MgNb3O6 (P6322) was studied in r2SCAN, where its cell volume per atom equals 11.8 Å^3/atom.
Zn4PtO5 (P42/mmc) was studied in r2SCAN, where its cell volume per atom equals 12.0 Å^3/atom.
Within vdW-DF3-opt2, trigonal RuW18S35 (P3m1) is found to have a cell volume per atom of 17.7 Å^3/atom.
trigonal KPt3In5Ga (P-3m1) was studied in r²SCAN+rVV10, where its cell volume per atom equals 25.0 Å^3/atom.
Within r2SCAN, Ta3Ge2C2 (P-3m1) is found to have a cell volume per atom of 14.2 Å^3/atom.
Within r2SCAN, rhombohedral Ti11Ta9Ge6C16As2 (R-3m) is found to have a cell volume per atom of 12.6 Å^3/atom.
tetragonal FeGa2O4 (I4_1/amd) was studied in r²SCAN+U, where its cell volume per atom equals 10.6 Å^3/atom.
rhombohedral CdZnTeSe (R3m) was studied in r²SCAN+rVV10, where its cell volume per atom equals 28.2 Å^3/atom.
TeSe2 (P-3m1) was studied in rev-vdW-DF2, where its cell volume per atom equals 27.0 Å^3/atom.
monoclinic HfZrBr8 (P2) was studied in r2SCAN, where its cell volume per atom equals 34.7 Å^3/atom.
Experiment gives LuH2 (Fm-3m) a volume of 10.62 Å³/atom (diffraction). Within r2SCAN, cubic LuH2 is found to have a cell volume per atom of 10.4 Å^3/atom.
tetragonal MgSnAs2 (P-4m2) was studied in HSE06+D3, where its cell volume per atom equals 26.3 Å^3/atom.